Measurements on HgAl2S4 (I-4) find a volume of 22.07 Å³/atom (diffraction). GGA-PBEsol gives HgAl2S4 (I-4) a mean atomic volume of 22 Å³/atom.
PBE+D3(BJ) predicts that W₂Se₃Te (P3m1, trigonal) has a mean atomic volume of 21 Å³/atom.
MACE-MPA-0 (machine-learned potential) gives In2AlGaP4 (Pm) (1 + 1 superlattice) a mean atomic volume of 24 Å³/atom.
PET-OMat-S (machine-learned potential) gives In₂AlAs₃ (P3m1, trigonal) a mean atomic volume of 27 Å³/atom.
When PdSi (Pnma) is measured, the volume is 14.65 Å³/atom (diffraction). GGA-PBEsol gives MnP-type PdSi (Pnma) a mean atomic volume of 15 Å³/atom.
r2SCAN+rVV10 predicts that BeBrCl (Ima2) (1 + 1 superlattice) has a mean atomic volume of 24 Å³/atom.
GGA-PBE gives HfZrNb₂N₄ (Pmc2₁, orthorhombic) (2:2 superlattice) a mean atomic volume of 11 Å³/atom.
r²SCAN gives PbHfN₂ (Ima2, orthorhombic) a mean atomic volume of 18 Å³/atom.
As measured, NiGe (Pnma) has a volume of 13.40 Å³/atom (diffraction). MACE-MPA-0 (machine-learned potential) predicts that orthorhombic nickel germanide (Pnma, orthorhombic) has a mean atomic volume of 14 Å³/atom.
PET-MAD-S 1.6+D3(BJ) (machine-learned potential) predicts that In₄P₂SbAs (P4̄m2, tetragonal) (2:2 superlattice) has a mean atomic volume of 28 Å³/atom.
SevenNet-l3i5 (machine-learned potential) gives Zr₂N (P4₂/mnm, tetragonal) a mean atomic volume of 16 Å³/atom.
GGA-PBE predicts that SiGeO4 (Cmmm) (1 + 1 superlattice) has a mean atomic volume of 9 Å³/atom.
PET-OMat-S (machine-learned potential) gives LaAg₂ (P6/mmm, hexagonal) a mean atomic volume of 25 Å³/atom.
GGA-PBE predicts that AlGaNP (Pc, monoclinic) (2:2 superlattice) has a mean atomic volume of 16 Å³/atom.
PET-OMat-S (machine-learned potential) predicts that Cd₂Hg₂SeSTe₂ (Pmm2, orthorhombic) (2:2 superlattice) has a mean atomic volume of 32 Å³/atom.
MACE-MPA-0 (machine-learned potential) gives La2BiO2 (I4/mmm) a mean atomic volume of 24 Å³/atom.